Computed values

At the GGA-PBE level, a sheet of AlI3 (+3% biaxial strain in its plane) shows an energy relative to the unstrained cell of 9.668 meV/atom and a mean in-plane stress, positive in tension of 0.932 N/m.

According to rSCAN, hexagonal close-packed Ru has a volume of 13.5 Å³/atom. Measurements on it find a volume of 13.57 Å³/atom (diffraction).

At the GGA-PBEsol level, LuRe6Sn6 (P6/mmm, #191) ((0001) in-plane biaxial strain of -2.4%) (remark: doubtful) shows an energy relative to the unstrained cell of 26.89 meV/atom.

At the WC level, HgMnSSe (P3m1) (remark: not the ground state; doubtful) shows a density of states within about 0.2 eV of the Fermi level of 0.034 states/eV per atom and a spin polarisation near the Fermi level of 50.47 %.